DFT results

W$_4$VC$_3$ (space group I4/mcm, No. 140)
functional: r2SCAN meta-GGA
atomic volume: 11 Å³ per atom

Ti$_4$NO (space group I4$_1$md, No. 109)
functional: vdW-DF2
atomic volume: 13 Å³ per atom

C$_6$H$_{11}$AuCl$_2$S$_3$ (space group P2$_1$2$_1$2$_1$, No. 19), uniaxially strained by +1% along [001]
functional: r²SCAN+D3(BJ)
atomic volume: 12 Å³ per atom
experiment: unstrained C6H11AuCl2S3 (P212121): volume 12.50 Å³/atom (173 K, diffraction)

Ge$_5$C$_3$ (space group P-43m, No. 215)
functional: DFT (PBEsol)
atomic volume: 14 Å³ per atom

Ni3Si (space group Pm-3m)
functional: DFT (PBEsol)
atomic volume: 10 Å³ per atom

elemental chlorine (space group Cmce, No. 64), P = 3 GPa
functional: HSE06+D3
atomic volume: 24 Å³ per atom
experiment: Cl (Cmce) at ambient pressure: volume 29.12 Å³/atom (160 K, diffraction)

W$_3$TaSSe$_7$ (space group P3m1, No. 156), uniaxially strained by -0.5% along [11-20]
functional: GFN1-xTB (tight binding)
atomic volume: 18 Å³ per atom

SnInAu$_2$ (space group Pmmn, No. 59), initial space group Pmmn
functional: r²SCAN-L
atomic volume: 23 Å³ per atom

PbAgSeF (space group P4/nmm, No. 129)
functional: DFT (PBEsol)
atomic volume: 20 Å³ per atom

CuS$_2$C$_2$O$_6$H$_6$ (space group P-1, No. 2)
functional: rev-vdW-DF2
atomic volume: 11 Å³ per atom

PdMoNb$_6$ (space group I4/mmm, No. 139), -0.5% isotropic strain within the (110) plane
functional: MACE-MPA-0 (machine-learned potential)
atomic volume: 17 Å³ per atom

InPt$_3$ (space group I4/mmm, No. 139), uniaxially strained by +2.4% along [110]
functional: DFT (PBEsol)
atomic volume: 16 Å³ per atom
experiment: unstrained InPt3 (Pm-3m): volume 15.86 Å³/atom (diffraction)

SrSnSe2 (space group P4/mmm)
functional: vdW-DF
atomic volume: 31 Å³ per atom

Sn$_3$SeTe$_2$ (space group P-3m1, No. 164)
functional: DFT (PBEsol)
atomic volume: 29 Å³ per atom

Cd$_4$Pb$_2$Se$_3$Te$_3$ (space group Cm, No. 8), P = 1.5 GPa
functional: DFT (PBEsol)
atomic volume: 30 Å³ per atom

Mg2Sc2Li (space group I4/mmm), +1% biaxial strain in the (100) plane
functional: SevenNet-0 (machine-learned potential)
atomic volume: 22 Å³ per atom